Cs2LiScCl6 (P-3m1)
functional: r2SCAN+rVV10
V/N: 27.4 A^3/atom
observed: Cs2LiScCl6 (R-3m): volume = 27.66 Å³/atom (diffraction)

ThCoGe3 (I4mm)
functional: GGA-PBEsol
V/N: 17.8 A^3/atom